Calculations on KGdTe2 in R-3m (+0.8% uniaxial strain along [0001]) with r2SCAN yield a largest spin moment on one atom of 7.059 μB, an energy relative to the unstrained cell of 0.267 meV/atom and a uniaxial stress, positive in tension of 0.295 GPa.
Calculations on bismuth oxytelluride (Bi2O2Te) in No. 139 (-1.6% (110) biaxial strain) with r2SCAN (remark: without LO-TO splitting) yield a highest zone-center phonon frequency of 417 cm⁻¹.
With HSE06, we obtain for HgZnSeS in No. 9 (+2.4% uniaxial strain parallel to [010]) (remark: without LO-TO splitting) a highest zone-center phonon frequency of 296 cm⁻¹.
With PET-MAD-S 1.6 (machine-learned potential), we obtain for Ag2CdSiSe2Te2 in No. 42 (remark: without LO-TO splitting) a highest zone-center phonon frequency of 367 cm⁻¹.
Calculations on TiPS in No. 71 with WC yield a density of states within about 0.2 eV of the Fermi level of 0.176 states/eV per atom.
Calculations on Li2O in P42/mnm with r2SCAN+D3(BJ)-ATM yield a volume of 9 Å³ per atom. As measured, Li2O (Fm-3m) has a volume of 8.22 Å³/atom (diffraction).
With MACE-MPA-0 (machine-learned potential), we obtain for SrZrSb in No. 139 a shear modulus (Hill average) of 25.46 GPa, a Young's modulus (Hill average) of 64.19 GPa, an elastic constant C11 of 79.89 GPa, an elastic constant C12 of 48.65 GPa, an elastic constant C13 of 29.04 GPa and an elastic constant C33 of 50.40 GPa.
With r2SCAN+D3(BJ), we obtain for ZnThBr6 in C2/m a lowest optical phonon at the zone centre (negative if imaginary) of 43.09 cm⁻¹.